Calculated properties

1. GeIn4S3 (#139): DFT-r2SCAN DOS near E_F (about ±0.2 eV) 0.250 states/eV per atom
2. Cu2TiP2 (P-3m1), on the lattice of Cu2HfP2: DFT-PBEsol DOS near E_F (about ±0.2 eV) 0.231 states/eV per atom
3. Sn2Si (P-3m1): DFT-HSE06 DOS near E_F (about ±0.2 eV) 0.084 states/eV per atom
4. AgCu5 (#123), uniaxial [110] strain of -1.5%: DFT-HSE06 DOS near E_F (about ±0.2 eV) 0.232 states/eV per atom
5. TiHfNiAu (P4mm), on the lattice of TiTaNiAu: optB88-vdW DOS near E_F (about ±0.2 eV) 0.608 states/eV per atom, Fermi-surface average of v_F 3.504 10⁵ m/s
6. ScHfN2 (P63/mmc): SCAN DOS near E_F (about ±0.2 eV) 0.281 states/eV per atom
7. 1T-platinum ditelluride, (0001) biaxial strain, ε = -1.6%: DFT-HSE06 DOS near E_F (about ±0.2 eV) 0.302 states/eV per atom, Fermi-surface average of v_F 5.054 10⁵ m/s, strain energy 6.763 meV per atom, direction-averaged in-plane stress σ_ip (positive for tension) -2.447 GPa
8. Ga2InPd2Sc (#164): DFT-HSE06 DOS near E_F (about ±0.2 eV) 0.414 states/eV per atom
9. Hf3Sn (#221): N12 DOS near E_F (about ±0.2 eV) 0.961 states/eV per atom, Fermi-surface average of v_F 3.084 10⁵ m/s
10. lithium borocarbide (LiBC) (#187): DFT-r2SCAN DOS near E_F (about ±0.2 eV) 0.037 states/eV per atom
11. MoRuW2 (#225), in the Nb2MoRu lattice: mBEEF DOS near E_F (about ±0.2 eV) 1.134 states/eV per atom, Fermi-surface average of v_F 3.901 10⁵ m/s
12. cubic Laves phase Be2Cu: DFT-HSE06 DOS near E_F (about ±0.2 eV) 0.139 states/eV per atom
13. TaIrNi (Imm2): SOGGA DOS near E_F (about ±0.2 eV) 0.608 states/eV per atom, Fermi-surface average of v_F 3.105 10⁵ m/s, unscreened plasma energy averaged over polarisation directions 3.764 eV, bulk resistivity × MFP, directional mean 14.89 10⁻¹⁶ Ω m²
14. Ru3PtNi2 (P3m1): DFT-r2SCAN DOS near E_F (about ±0.2 eV) 1.007 states/eV per atom, spin polarization P close to the Fermi level -42.52 %, modulus of rigidity (Hill average) 117.5 GPa, Young's modulus (Voigt–Reuss–Hill average) 307.2 GPa, C11 470.2 GPa, C12 181.1 GPa
15. ZrIr2Zn (P4/mmm), +0.75% biaxial strain in the (110) plane: WC DOS near E_F (about ±0.2 eV) 0.231 states/eV per atom, Fermi-surface average of v_F 5.659 10⁵ m/s
16. CuLi (#221), in the PdLi lattice: DFT-PBEsol DOS near E_F (about ±0.2 eV) 0.304 states/eV per atom, Fermi-surface average of v_F 9.125 10⁵ m/s
17. N2SrTi (#166): DFT-PBEsol DOS near E_F (about ±0.2 eV) 0.062 states/eV per atom, modulus of rigidity (Hill average) 119.6 GPa, Young's modulus (Voigt–Reuss–Hill average) 291.5 GPa, C11 310.1 GPa, C12 96.17 GPa, C13 86.21 GPa
18. face-centered tetragonal indium, +1.6% axial strain along [110] at fixed cross-section: DFT-PBEsol DOS near E_F (about ±0.2 eV) 0.424 states/eV per atom, Fermi-surface average of v_F 15.66 10⁵ m/s, unscreened plasma energy averaged over polarisation directions 10.38 eV, bulk resistivity × MFP, directional mean 7.450 10⁻¹⁶ Ω m², strain energy 1.453 meV per atom, tension-positive uniaxial stress 1.006 GPa [experiment: unstrained In (I4/mmm): plasma energy 10.9 eV (unrestricted Drude plus two-Lorentz fit)]
19. Rh2RuTi (#123): DFT-HSE06 DOS near E_F (about ±0.2 eV) 0.772 states/eV per atom, Fermi-surface average of v_F 4.905 10⁵ m/s, modulus of rigidity (Hill average) 136.4 GPa, Young's modulus (Voigt–Reuss–Hill average) 350.0 GPa, C11 376.7 GPa, C12 233.2 GPa
20. calcium magnesium silicide (CaMgSi) (#129): DFT-PBEsol DOS near E_F (about ±0.2 eV) 0.126 states/eV per atom, modulus of rigidity (Hill average) 36.83 GPa, Young's modulus (Voigt–Reuss–Hill average) 89.03 GPa, C11 104.0 GPa, C12 16.62 GPa, C13 31.21 GPa
21. Au2GeHgTe4 (#121), uniaxial [100] strain of +1%: DFT-r2SCAN DOS near E_F (about ±0.2 eV) 0.107 states/eV per atom, strain energy 0.267 meV per atom, tension-positive uniaxial stress 0.267 GPa
22. HfIr (#123): DFT-PBEsol DOS near E_F (about ±0.2 eV) 0.747 states/eV per atom, Fermi-surface average of v_F 5.186 10⁵ m/s
23. CoPt2Ni (P2/m), +2.4% biaxial strain in the (001) plane: DFT-r2SCAN DOS near E_F (about ±0.2 eV) 0.537 states/eV per atom, Fermi-surface average of v_F 4.950 10⁵ m/s, spin polarization P close to the Fermi level -35.86 %, maximum site-projected spin moment 2.132 Bohr magnetons, strain energy 19.53 meV per atom, direction-averaged in-plane stress σ_ip (positive for tension) 9.230 GPa
24. Ti4SeS (P-6m2): SOGGA (remark: doubtful: the average over energy may be far from the value at the Fermi level itself, and can even change the other way) DOS near E_F (about ±0.2 eV) 0.613 states/eV per atom
25. AlCNb3 (#221): HSEsol DOS near E_F (about ±0.2 eV) 0.925 states/eV per atom
26. ScNi4Ag (F-43m): PBEsol+U DOS near E_F (about ±0.2 eV) 1.069 states/eV per atom
27. Ta4Au (I4/m): vdW-DF2 DOS near E_F (about ±0.2 eV) 0.846 states/eV per atom
28. HfTaNbRu3 (P4mm): DFT-r2SCAN DOS near E_F (about ±0.2 eV) 0.782 states/eV per atom, unscreened plasma energy averaged over polarisation directions 4.273 eV, in-plane Drude plasma frequency 4.147 eV, ħω_p,c 4.514 eV, bulk resistivity × MFP, directional mean 10.65 10⁻¹⁶ Ω m², ab-plane ρ × λ 12.14 10⁻¹⁶ Ω m²
29. PdSb2Zn (#164): r2SCAN+SOC DOS near E_F (about ±0.2 eV) 0.376 states/eV per atom, Fermi-surface average of v_F 6.664 10⁵ m/s
30. AlCd2 (#189), in the Ag2Al lattice: rev-vdW-DF2 (remark: doubtful) DOS near E_F (about ±0.2 eV) 0.445 states/eV per atom
31. BiFeLa3 (#160), (0001) biaxial strain, ε = -1%: DFT-HSE06 DOS near E_F (about ±0.2 eV) 0.687 states/eV per atom, strain energy 2.004 meV per atom, direction-averaged in-plane stress σ_ip (positive for tension) -1.155 GPa
32. Mn6SiGe2 (P-62m): DFT-PBEsol DOS near E_F (about ±0.2 eV) 0.812 states/eV per atom, spin polarization P close to the Fermi level -7.05 %, modulus of rigidity (Hill average) 55.81 GPa, Young's modulus (Voigt–Reuss–Hill average) 144.1 GPa, C11 236.9 GPa, C12 94.82 GPa